DFT results

Task: estimate the MACE-MPA-0 (machine-learned potential) result for Au3Cu5Sb8 (P-3m1, #164) (+2% (0001) biaxial strain).
Answer: energy relative to the unstrained cell 6.230 meV/atom and mean in-plane stress, positive in tension 2.321 GPa

Q: What does r2SCAN give for ZrTi2NbSi8 (Pm) (+2% uniaxial strain along [100])?
A: The longest distance from Nb to its first shell of neighbours is 2.931 Å and the mean transverse strain is -0.570 %.

Q: What does LDA (VWN) give for W5Ni (Cmmm) (at 7.5 GPa)?
A: The calculated band gap is 0.00 eV.

Q: What does LDA give for GaAlNAs (P3m1) (-2.4% biaxial strain in the (0001) plane)?
A: The calculated band gap is 0.00 eV.

Q: What does LDA give for SiC (P63/mmc)?
A: The density of states within about 0.2 eV of the Fermi level is 0.111 states/eV per atom and the energy relative to the R3m structure is 775.5 meV/atom.

Task: estimate the WC result for baddeleyite-type hafnia ((010) biaxial strain, ε_∥ = -4.5%, ε_⊥ = 0).
Answer: hole mass (harmonic mean over directions) 1.082 m_e

Q: What does PBEsol+D3(BJ) give for Lu4Ag2LiCuS8 (Cm) (remark: doubtful)?
A: The mean electron mass is 0.88 m_e.

Q: What does MACE-MPA-0 (machine-learned potential) give for ZnPtSe2 (P-3m1)?
A: The energy of formation is -0.18 eV/atom.

Q: What does PBEsol give for AlTa (P3m1) (on the lattice of AlW)?
A: The density of states within about 0.2 eV of the Fermi level is 0.717 states/eV per atom.

Task: estimate the PBEsol result for HfNb2CN2 (Imm2, #44).
Answer: volume 11.0 Å³/atom

Q: What does r2SCAN give for YTaO4 (I-4m2) (+0.8% biaxial strain in the (001) plane)?
A: The calculated band gap is 2.95 eV.
In experiments on unstrained YTaO4 (phase not stated), the optical gap is 5.0 eV (luminescence excitation spectrum).

Task: estimate the AM05 result for orthorhombic magnesium silicon nitride (Pna21, #33).
Answer: calculated smallest direct gap 4.814 eV
Measurements on MgSiN2 (Pna21) find a smallest direct gap of 6.35 eV (film, optical transmittance).

Q: What does PBEsol give for Ge5HfN8 (R-3m, #166)?
A: The volume is 10.6 Å³/atom.

Q: What does PBE give for NbN (Fm-3m)?
A: The bulk modulus is 309 GPa.
In the lab, it shows a bulk modulus of 319 GPa (on a polycrystal).

Q: What does LDA give for ScInTiSiO7 (P1, #1)?
A: The energy of formation is -3.05 eV/atom.

Q: What does PBE+D3(BJ) give for LaYC2I2 (Cm, #8) ((001) biaxial strain, ε_∥ = +3.6%, ε_⊥ = 0)?
A: The mean distance to the nearest neighbour is 2.320 Å, the shortest distance from La to its first shell of neighbours is 2.519 Å and the longest distance from La to its first shell of neighbours is 2.914 Å.

Q: What does LDA give for MgCdPb2O6 (R3, #146) (remark: doubtful: it includes the strain energy of another functional's geometry)?
A: The energy of formation is -1.55 eV/atom.

Q: What does r2SCAN+D3(BJ) give for GeO2 (germania) (P41212, #92) (at p = 6 GPa)?
A: The calculated band gap is 4.11 eV.
As measured, GeO2 (rutile, P42/mnm) at ambient pressure has an optical gap of 5.35 eV (direct-allowed transition).

Q: What does GFN1-xTB (tight binding) give for WMoSe4 (P-6m2, #187) (+3.6% (0001) biaxial strain)?
A: The energy relative to the unstrained cell is 26.05 meV/atom and the mean in-plane stress, positive in tension is 5.660 GPa.

Task: estimate the PW91 result for CsCl-type ScRu (+3% axial strain in the [110] direction).
Answer: lowest optical phonon at the zone centre (negative if imaginary) 204.4 cm⁻¹

Q: What does PBE give for beta-cristobalite silicon dioxide (Fd-3m, #227) (+2.4% axial strain in the [001] direction)?
A: The density is 1.911 g/cm³, the mean distance to the nearest neighbour is 1.619 Å, the shortest distance from O to its first shell of neighbours is 1.619 Å, the longest distance from O to its first shell of neighbours is 1.619 Å and the mean transverse strain is -0.975 %.
When unstrained SiO2 (β-cristobalite, Fd-3m) is measured, the density is 2.2 g/cm³ (high-temperature form).

Q: What does HSE06@PBE give for Hf2N2S (P-3m1, #164)?
A: The calculated band gap is 1.90 eV.

Q: What does PBEsol give for ReMoO6 (P4/mmm, #123) (+1.6% (001) biaxial strain)?
A: The lattice constant a is 3.836 Å, the lattice constant c is 7.543 Å, the density is 5.657 g/cm³, the mean distance to the nearest neighbour is 1.895 Å, the shortest distance from Mo to its first shell of neighbours is 1.911 Å and the longest distance from Mo to its first shell of neighbours is 1.918 Å.

Q: What does LDA give for NaBiTi2O6 (bismuth sodium titanate) (C2/m, #12) (+2% (100) biaxial strain)?
A: The mean electron mass is 1.62 m_e.